Q: What does PBE+D3(BJ) give for Cl4 Hf1 (P2/c, No. 13) (uniaxially strained by -3% along [001])?
A: The lattice parameter a is 6.225 angstrom, the lattice constant b is 7.523 angstrom, the lattice parameter c is 5.991 angstrom, the crystal density is 3.940 g/cm3, the avg. NN distance r<sub>NN</sub> is 2.370 angstrom and the d<sub>min</sub>(Hf–first shell) is 2.308 angstrom.
Experiment gives Cl4 Hf1 (P2/c) a = 6.327, b = 7.377, c = 6.2 Å (diffraction, on the paper's own axes). Experiment gives unstrained Cl4 Hf1 (P2/c) a density of 3.9 g/cm³.

Task: estimate the DFT (PBE) result for Cr2 K1 La1 O6 (P4/mmm, No. 123) (pressurized to 8 GPa).
Answer: lattice parameter a 3.824 angstrom, lattice parameter c 7.482 angstrom, crystal density 5.738 g/cm3, avg. NN distance r<sub>NN</sub> 2.032 angstrom, d<sub>min</sub>(O–first shell) 1.801 angstrom and longest O bond length in the first coordination shell 1.940 angstrom

Q: What does DFT (PBEsol) give for In2AlBN4 (P3m1) (at 8 GPa)?
A: The lattice parameter a is 3.130 angstrom, the lattice parameter c is 10.54 angstrom, the crystal density is 6.003 g/cm3, the avg. NN distance r<sub>NN</sub> is 1.805 angstrom and the average of the 4 shortest interatomic distances from the In site is 2.065 angstrom.

Q: What does PBE+D3(BJ) give for ordered AlSe<sub>0.625</sub>S<sub>0.375</sub> (Pm, No. 6) ((001) in-plane biaxial strain of +2.4%)?
A: The lattice parameter a is 6.487 angstrom, the lattice constant b is 3.749 angstrom, the lattice parameter c is 15.98 angstrom, the crystal density is 3.020 g/cm3, the avg. NN distance r<sub>NN</sub> is 2.399 angstrom and the d<sub>min</sub>(Al–first shell) is 2.346 angstrom.

Task: estimate the DFT (PBE) result for beta-CuCl (uniaxially strained by -1.6% along [1-100]).
Answer: lattice parameter a 3.781 angstrom, lattice parameter c 6.345 angstrom, crystal density 4.136 g/cm3, avg. NN distance r<sub>NN</sub> 2.326 angstrom, d<sub>min</sub>(Cu–first shell) 2.326 angstrom and longest Cu bond length in the first coordination shell 2.359 angstrom
Experiment gives unstrained CuCl (P63mc) a = 3.91, c = 6.42 Å (high-temperature form, above 412 C). Experiment gives unstrained CuCl (cubic, F-43m) a density of 4.14 g/cm³ (298 K).

Q: What does DFT (PBEsol) give for Cr3 Ga1 O1 (Pm-3m, No. 221)?
A: The lattice parameter a is 3.784 angstrom, the crystal density is 7.407 g/cm3, the avg. NN distance r<sub>NN</sub> is 2.049 angstrom, the d<sub>min</sub>(O–first shell) is 1.892 angstrom and the longest O bond length in the first coordination shell is 1.892 angstrom.

Task: estimate the DFT (PBEsol) result for ordered MnSe<sub>0.5</sub>Te<sub>0.5</sub> (C222, No. 21) (uniaxially strained by +1% along [001]).
Answer: lattice parameter a 5.775 angstrom, lattice constant b 5.943 angstrom, lattice parameter c 5.979 angstrom, crystal density 5.121 g/cm3, avg. NN distance r<sub>NN</sub> 2.512 angstrom and d<sub>min</sub>(Te–first shell) 2.649 angstrom

Q: What does DFT (PBE) give for Al2 Cd1 Se4 (Fd-3m, No. 227)?
A: The lattice parameter a is 10.96 angstrom, the crystal density is 4.873 g/cm3 and the avg. NN distance r<sub>NN</sub> is 2.602 angstrom.
Experiment gives it a = 10.77 Å (spinel, high-pressure phase, made at 4.5 GPa and 400 C) and a density of 5.13 g/cm³ (spinel, high-pressure phase, made at 4.5 GPa and 400 C, X-ray density).

Q: What does DFT (PBE) give for Ni1 Pt1 Si2 (Pmn2<sub>1</sub>, No. 31) (uniaxially strained by +3% along [010])?
A: The lattice parameter a is 3.448 angstrom, the lattice constant b is 5.572 angstrom, the lattice parameter c is 5.835 angstrom, the crystal density is 9.181 g/cm3, the avg. NN distance r<sub>NN</sub> is 2.370 angstrom and the d<sub>min</sub>(Ni–first shell) is 2.363 angstrom.

Q: What does DFT (r2SCAN) give for Cd3HgS4 (P3m1) (-1% uniaxial strain along [11-20])?
A: The lattice parameter a is 4.182 angstrom, the lattice parameter c is 13.61 angstrom, the crystal density is 5.405 g/cm3, the avg. NN distance r<sub>NN</sub> is 2.548 angstrom, the d<sub>min</sub>(Hg–first shell) is 2.561 angstrom and the longest Hg bond length in the first coordination shell is 2.569 angstrom.

Task: estimate the DFT (r2SCAN) result for HfTa2W2C5 (Imm2).
Answer: lattice parameter a 3.148 angstrom, lattice constant b 4.459 angstrom, lattice parameter c 15.74 angstrom, crystal density 14.56 g/cm3 and avg. NN distance r<sub>NN</sub> 2.209 angstrom

Q: What does rVV10 give for GaB3N2P2 (Pmm2) (at 8 GPa)?
A: The lattice parameter a is 3.059 angstrom, the lattice constant b is 5.912 angstrom, the lattice parameter c is 5.322 angstrom, the crystal density is 3.314 g/cm3, the avg. NN distance r<sub>NN</sub> is 1.602 angstrom and the d<sub>min</sub>(P–first shell) is 1.788 angstrom.

Q: What does DFT (r2SCAN) give for K3TaO8 (I-42m) (-0.8% biaxial strain in the (001) plane)?
A: The lattice parameter a is 6.757 angstrom, the lattice parameter c is 7.806 angstrom, the crystal density is 3.972 g/cm3, the avg. NN distance r<sub>NN</sub> is 1.841 angstrom, the d<sub>min</sub>(Ta–first shell) is 2.005 angstrom and the longest Ta bond length in the first coordination shell is 2.058 angstrom.
Experimentally, unstrained K3TaO8 (K3CrO8 type, I-42m) has a = 6.79, c = 7.9 Å.

Task: estimate the DFT (PBEsol) result for Co2 Ni1 Pd1 (Cmmm, No. 65).
Answer: lattice parameter a 5.014 angstrom, lattice constant b 7.282 angstrom, lattice parameter c 2.543 angstrom, crystal density 10.12 g/cm3 and avg. NN distance r<sub>NN</sub> 2.507 angstrom

Task: estimate the DFT (LDA) result for anti-Ruddlesden-Popper Ca<sub>4</sub>P<sub>2</sub>O ((110) in-plane biaxial strain of +2.25%).
Answer: lattice parameter a 4.431 angstrom, lattice parameter c 15.06 angstrom, crystal density 2.678 g/cm3, avg. NN distance r<sub>NN</sub> 2.516 angstrom, d<sub>min</sub>(O–first shell) 2.215 angstrom and longest O bond length in the first coordination shell 2.215 angstrom
As measured, unstrained Ca4P2O (I4/mmm) has a = 4.497 Å.

Task: estimate the DFT (PBEsol) result for ordered Cd<sub>0.5</sub>Zn<sub>0.5</sub>In<sub>2</sub>O<sub>4</sub> (F-43m, No. 216).
Answer: lattice parameter a 9.050 angstrom, crystal density 6.856 g/cm3, avg. NN distance r<sub>NN</sub> 2.122 angstrom, d<sub>min</sub>(Zn–first shell) 2.059 angstrom and longest Zn bond length in the first coordination shell 2.059 angstrom

Q: What does DFT (r2SCAN) give for Cd5 O6 Zn1 (P-3m1, No. 164) (pressurized to 20 GPa)?
A: The lattice parameter a is 3.168 angstrom, the lattice parameter c is 15.70 angstrom, the crystal density is 8.805 g/cm3, the avg. NN distance r<sub>NN</sub> is 2.235 angstrom, the d<sub>min</sub>(Zn–first shell) is 2.124 angstrom and the longest Zn bond length in the first coordination shell is 2.124 angstrom.

Q: What does DFT (PBE) give for Au5 Co1 Y3 (R-3, No. 148)?
A: The lattice parameter a is 8.477 angstrom and the lattice parameter c is 18.14 angstrom.

Task: estimate the DFT (PBEsol) result for Ru1 Si1 Zr1 (P-62m, No. 189) (pressurized to 3 GPa).
Answer: lattice parameter a 6.617 angstrom, lattice parameter c 3.648 angstrom, crystal density 7.935 g/cm3 and avg. NN distance r<sub>NN</sub> 2.551 angstrom
Experiment gives Ru1 Si1 Zr1 (Fe2P type, P-62m) at ambient pressure a = 6.684, c = 3.672 Å (298 K).

Task: estimate the DFT (PBE) result for Fe1 Li1 Mn1 O4 (Imma, No. 74).
Answer: lattice parameter a 5.655 angstrom, lattice constant b 5.725 angstrom, lattice parameter c 8.618 angstrom, crystal density 4.326 g/cm3 and avg. NN distance r<sub>NN</sub> 1.919 angstrom

Q: What does DFT (PBE) give for Ba3 Mn1 Sb3 (Cmce, No. 64)?
A: The lattice parameter a is 21.20 angstrom, the lattice constant b is 7.233 angstrom and the lattice parameter c is 14.23 angstrom.

Q: What does DFT (PBEsol) give for ordered NiGe<sub>0.25</sub>Si<sub>0.75</sub> (Pm, No. 6) ((001) in-plane biaxial strain of -3%)?
A: The lattice parameter a is 5.025 angstrom, the lattice constant b is 3.258 angstrom, the lattice parameter c is 5.781 angstrom, the crystal density is 6.872 g/cm3, the avg. NN distance r<sub>NN</sub> is 2.260 angstrom and the d<sub>min</sub>(Ge–first shell) is 2.302 angstrom.

Task: estimate the DFT (r2SCAN) result for S (C2/m, No. 12) (remark: doubtful).
Answer: lattice parameter a 7.096 angstrom, lattice parameter c 4.828 angstrom and average of the 6 shortest interatomic distances from the S site 2.792 angstrom

Q: What does DFT (PBE) give for ordered In<sub>0.5</sub>GaAl<sub>0.5</sub>O<sub>3</sub> (R3, No. 146) (ordering with R3 symmetry, 54% of pairs unlike)?
A: The lattice parameter a is 5.123 angstrom, the lattice parameter c is 13.77 angstrom, the crystal density is 6.005 g/cm3 and the avg. NN distance r<sub>NN</sub> is 1.951 angstrom.

Task: estimate the PBE+D3(BJ) result for TaPtSe4 (C2/c) (+0.75% uniaxial strain along [010]).
Answer: lattice parameter a 11.59 angstrom, lattice constant b 7.081 angstrom, lattice parameter c 6.253 angstrom, crystal density 8.962 g/cm3, avg. NN distance r<sub>NN</sub> 2.511 angstrom and d<sub>min</sub>(Se–first shell) 2.494 angstrom

Q: What does DFT (PBE) give for In1 Sb1 Te3 (Immm, No. 71) (pressurized to 4 GPa)?
A: The lattice parameter a is 4.293 angstrom, the lattice constant b is 6.133 angstrom, the lattice parameter c is 22.45 angstrom, the crystal density is 6.959 g/cm3, the avg. NN distance r<sub>NN</sub> is 3.021 angstrom and the d<sub>min</sub>(Te–first shell) is 2.975 angstrom.

Task: estimate the DFT (PBE) result for Fe1 Ni1 Pd1 Pt1 (Pmmm, No. 47).
Answer: lattice parameter a 3.673 angstrom, lattice constant b 3.843 angstrom, lattice parameter c 3.868 angstrom, crystal density 12.65 g/cm3, avg. NN distance r<sub>NN</sub> 2.658 angstrom and d<sub>min</sub>(Ni–first shell) 2.658 angstrom

Q: What does DFT (PBEsol) give for Bi1 Cr3 Fe3 Ga1 (Pm, No. 6)?
A: The lattice parameter a is 5.302 angstrom, the lattice constant b is 4.197 angstrom, the lattice parameter c is 5.368 angstrom, the crystal density is 9.614 g/cm3, the avg. NN distance r<sub>NN</sub> is 2.472 angstrom and the lattice parameter β (conventional cell) is 119.5 deg.

Task: estimate the DFT (PBEsol) result for ordered AlP<sub>0.5</sub>As<sub>0.5</sub> (R3m, No. 160) (uniaxially strained by -3% along [0001]).
Answer: lattice parameter a 3.968 angstrom, lattice parameter c 18.74 angstrom, crystal density 3.116 g/cm3, avg. NN distance r<sub>NN</sub> 2.373 angstrom, d<sub>min</sub>(As–first shell) 2.422 angstrom and longest As bond length in the first coordination shell 2.426 angstrom

Task: estimate the DFT (PBEsol) result for Co2 Pt2 Ru1 Si10 (I4mm, No. 107) (pressurized to 12 GPa).
Answer: lattice parameter a 3.746 angstrom, lattice parameter c 28.72 angstrom, crystal density 7.336 g/cm3, avg. NN distance r<sub>NN</sub> 2.324 angstrom and average of the 8 shortest interatomic distances from the Pt site 2.442 angstrom

Q: What does DFT (PBEsol) give for Co2 Fe5 (Fmmm, No. 69) ((001) in-plane biaxial strain of +0.8%)?
A: The lattice parameter a is 2.811 angstrom, the lattice constant b is 3.993 angstrom, the lattice parameter c is 27.57 angstrom, the crystal density is 8.523 g/cm3, the avg. NN distance r<sub>NN</sub> is 2.413 angstrom and the d<sub>min</sub>(Fe–first shell) is 2.408 angstrom.

Task: estimate the DFT (PBEsol) result for Pb4 S4 Sn1 Te1 (R3m, No. 160).
Answer: lattice parameter a 4.228 angstrom, lattice parameter c 51.69 angstrom, crystal density 7.491 g/cm3, avg. NN distance r<sub>NN</sub> 2.952 angstrom, d<sub>min</sub>(S–first shell) 2.876 angstrom and longest S bond length in the first coordination shell 2.980 angstrom